Calculated properties

When the (11-20) surface of Ca2LaN2 (R-3m) (5.5 Å film) is calculated with HISS, the work function is 2.23 eV.
We ran PBEsol on In substituting for Tl (site 1 of 2) in FrTlCl3 (R-3) (1 in 6) and found that its lattice constant a is 7.898 Å, its lattice constant c is 18.68 Å, its mean distance from the doped site to its 6 nearest neighbours is 2.527 Å and its change in volume per atom is -0.325 %.
When ordered CuTa1.5Nb0.5Sb3 (No. 42) is calculated with PET-OMAD-S (machine-learned potential), the formation energy is -0.15 eV/atom.
We ran HSE06 on Cd substituting for Mg in chalcopyrite MgSiP2 (I-42d) (1 in 16) and found that its calculated widest gap near the Fermi level is 1.988 eV and its calculated gap between filled and empty levels is 1.988 eV. In experiments on undoped MgSiP2 (chalcopyrite, I-42d), the band gap is 2.34 eV (UV-vis-NIR transmittance).